Calculations on HfSnS4 (C2/m) with TM yield a hole mass (harmonic mean over directions) of 0.775 m_e.
Calculations on Ti3Ni3PtBi4 (Cm) with PBEsol (remark: doubtful: the gap is so narrow that the bands may be inverted) yield a hole mass (harmonic mean over directions) of 0.727 m_e.
Calculations on B-ditantalum pentoxide (C2/c) (-2% biaxial strain in the (100) plane) with PBEsol yield a hole mass (harmonic mean over directions) of 3.863 m_e, an energy relative to the unstrained cell of 9.103 meV/atom and a mean in-plane stress, positive in tension of -5.869 GPa.
With WC, we obtain for KTlO (C2/m) (-3.6% uniaxial strain along [010], other dimensions held) a hole mass (harmonic mean over directions) of 1.494 m_e, an energy relative to the unstrained cell of 5.869 meV/atom and a uniaxial stress, positive in tension of -2.343 GPa.
Calculations on caesium bismuth telluride (CsBi4Te6) (C2/m) (+1% biaxial strain in the (100) plane) with r2SCAN yield a hole mass (harmonic mean over directions) of 0.247 m_e, an energy relative to the unstrained cell of 1.388 meV/atom and a mean in-plane stress, positive in tension of 0.563 GPa.
Calculations on tin dibromide (SnBr2) (Pnma) with LDA (remark: doubtful) yield a hole mass (harmonic mean over directions) of 0.932 m_e.
Calculations on MgGa2SnN4 (Pmm2) with LDA (remark: doubtful) yield a hole mass (harmonic mean over directions) of 1.228 m_e.
Calculations on WMo3S7Te (P3m1) with BEEF-vdW yield a hole mass (harmonic mean over directions) of 1.278 m_e.
In experiments on unstrained ZrS3 (P21/m), the hole mass is 0.49 m_e (along a, nano-ARPES). With r2SCAN+D3(BJ), we obtain for zirconium trisulphide (ZrS3) (P2_1/m) (+4.5% shear strain between [001] and [010]) a hole mass (harmonic mean over directions) of 0.794 m_e, an energy relative to the unstrained cell of 2.673 meV/atom and a shear stress of 0.891 GPa.
Calculations on silver aluminium diselenide (AgAlSe2) (P3m1) with PBEsol yield a hole mass (harmonic mean over directions) of 0.499 m_e.
With PBEsol, we obtain for Pb2ScBiO6 (R-3) (+1.5% uniaxial strain along [0001], other dimensions held) (remark: doubtful) a hole mass (harmonic mean over directions) of 1.569 m_e.
Calculations on beta-divanadium pentoxide (P2_1/m) (+3% uniaxial strain along [010], other dimensions held) with r2SCAN+D3(BJ) yield a hole mass (harmonic mean over directions) of 2.367 m_e, an energy relative to the unstrained cell of 7.972 meV/atom and a uniaxial stress, positive in tension of 8.008 GPa.
Calculations on sodium monouranate (Na2UO4) (Pbam) with mTASK yield a hole mass (harmonic mean over directions) of 3.110 m_e.
Calculations on C6H3I3 (P2_12_12_1) (at 6 GPa) with rev-vdW-DF2 yield a hole mass (harmonic mean over directions) of 1.002 m_e.
Calculations on wurtzite beryllium monoxide (P6_3mc) (-1.2% uniaxial strain along [1-100]) with r2SCAN yield a hole mass (harmonic mean over directions) of 1.189 m_e, an energy relative to the unstrained cell of 1.407 meV/atom and a uniaxial stress, positive in tension of -5.031 GPa.
Calculations on C48H20I4 (P-1) with rVV10 (remark: doubtful) yield a hole mass (harmonic mean over directions) of 4.027 m_e.
With LDA, we obtain for B3Sb2As (P3m1) a hole mass (harmonic mean over directions) of 0.223 m_e.
Calculations on C8H4As2 (P21/c) with TASK yield a hole mass (harmonic mean over directions) of 1.901 m_e.
Calculations on Ba2CrNbO6 (Fm-3m) with r2SCAN+rVV10 (remark: not the ground state; doubtful) yield a hole mass (harmonic mean over directions) of 2.886 m_e.
Calculations on C26H26S2 (P-1) with mTASK (remark: doubtful) yield a hole mass (harmonic mean over directions) of 2.317 m_e.
Calculations on cadmium metasilicate (CdSiO3) (P2_1/c) (-2% uniaxial strain along [010]) with r2SCAN (remark: doubtful) yield a hole mass (harmonic mean over directions) of 5.510 m_e.
As measured, unstrained Bi2O2Se (I4/mmm) has a hole mass of 2.41 m_e (single crystal, longitudinal, ARPES). Calculations on bismuth oxyselenide (Bi2O2Se) (I4/mmm) (+1.5% uniaxial strain along [100]) with PBEsol+D3(BJ) (remark: doubtful: the gap is so narrow that the bands may be inverted) yield a hole mass (harmonic mean over directions) of 0.463 m_e.
Calculations on C2H7N3O2 (P-1) with r2SCAN+D3(BJ) (remark: doubtful) yield a hole mass (harmonic mean over directions) of 3.455 m_e.
With rev-vdW-DF2, we obtain for InGaS3 (Cmc2_1) (-2.4% biaxial strain in the (010) plane) a hole mass (harmonic mean over directions) of 0.803 m_e, an energy relative to the unstrained cell of 10.77 meV/atom and a mean in-plane stress, positive in tension of -3.157 GPa.
With SCAN, we obtain for Rb5AuO2Se (P4/mmm) (remark: doubtful) a hole mass (harmonic mean over directions) of 2.196 m_e.
Calculations on bismuth diselenide (BiSe2) (P-1) (at 3 GPa) with GAM yield a hole mass (harmonic mean over directions) of 0.226 m_e.
Calculations on monochlorogermane (GeH3Cl) (Cmc2_1) with rVV10 (remark: doubtful) yield a hole mass (harmonic mean over directions) of 1.227 m_e.
Calculations on potassium metatantalate (KTaO3) (Pm-3m) (+1% biaxial strain in the (110) plane) with GLLB-SC (remark: doubtful) yield a hole mass (harmonic mean over directions) of 1.544 m_e.
Calculations on KRb3Li4Te4 (I4mm) (-1.5% biaxial strain in the (001) plane) with LDA yield a hole mass (harmonic mean over directions) of 0.671 m_e.
Calculations on ZnAl2O4 spinel (Fd-3m) (+3.6% biaxial strain in the (111) plane, other dimensions held) with r2SCAN yield a hole mass (harmonic mean over directions) of 0.899 m_e, an energy relative to the unstrained cell of 36.48 meV/atom and a mean in-plane stress, positive in tension of 16.24 GPa.
With PBEsol, we obtain for Pb3O4 (P42/mbc) (+2% biaxial strain in the (100) plane) (remark: doubtful) a hole mass (harmonic mean over directions) of 1.074 m_e.
Calculations on xenon (Xe) (Im-3m) (at 2 GPa) with rVV10 (remark: doubtful) yield a hole mass (harmonic mean over directions) of 0.869 m_e.